Simulation summary

[TPSS] zirconium nitride bromide, two-dimensional (2D) nanosheet: EA = 4.6 eV
[rev-vdW-DF2] ordered W0.2Mo0.8 in Fmmm, no. 69, +5.4% shear strain between [001] and [010]: DOS near E_F (about ±0.2 eV) = 0.616 states/eV per atom
[DFT (r2SCAN)] Cs2MgMnF6 in R3m: maximum local spin moment = 4.620 Bohr magnetons
[PBE+SOC] GeBi2S2Te2, sheet, +1% biaxial strain in its plane (remark: doubtful): work function φ = 5.4 eV
[DFT (PBE)] Ge2BiSbTe5 in P1, no. 1, P1 order with 33% unlike pairs: mean atomic volume = 33 A^3/atom
[MACE-MPA-0 (machine-learned potential)] InAg5PO6 in P312, no. 149 (remark: without LO-TO splitting): ω_max(Γ) = 635 1/cm
[PET-OMat-S (machine-learned potential)] intermetallic Mg6AuAg in P4/mmm, no. 123: mean atomic volume = 20 A^3/atom
[SevenNet-0 (machine-learned potential)] MgRuP2 (magnesium ruthenium phosphide) in R3m, no. 160 (remark: doubtful: it relaxed to a cell whose proportions differ from the given one's by over 8%): ΔH_f = -0.3 eV/atom
[DFT (PBE)] ordered Ta0.5Nb0.5C in P-6m2, no. 187, P-6m2 order with 33% unlike pairs: cell length a = 3.721 Å, cell length c = 13.23 Å, mass per unit volume = 9.351 g/cm3, average nearest-neighbor distance = 2.149 Å
[DFT (PBEsol)] Fe3Ni3C2 (iron nickel carbide) in C2, no. 5, -3% uniaxial strain along [001]: mean atomic volume = 10 A^3/atom
[DFT (PBEsol)] β-nickel monoaluminide, +0.75% biaxial strain in the (001) plane: mean atomic volume = 12 A^3/atom; vs expt.: unstrained NiAl (Pm-3m): volume = 11.96 Å³/atom (diffraction)
[r²SCAN+D3(BJ)-ATM] MoWS2Se2 in P-6m2, no. 187, -0.5% biaxial strain in the (0001) plane: mean atomic volume = 19 A^3/atom
[DFT (r2SCAN)] SnGe2S3 in Cm, no. 8 (remark: doubtful): cell length a = 7.587 Å
[DFT (r2SCAN)] CoCa2AsO6 in C2/m, no. 12: magnetic moment per atom = 0.0 μ_B/atom
[PBE+D3(BJ)] Mg2Zn2TeSe3 in Fmm2, -0.75% biaxial strain in the (001) plane: electron effective mass = 0.14 mₑ
[PBE+U] Lu2Mn2O5 in Pbam: magnetic moment per atom = 0.0 μ_B/atom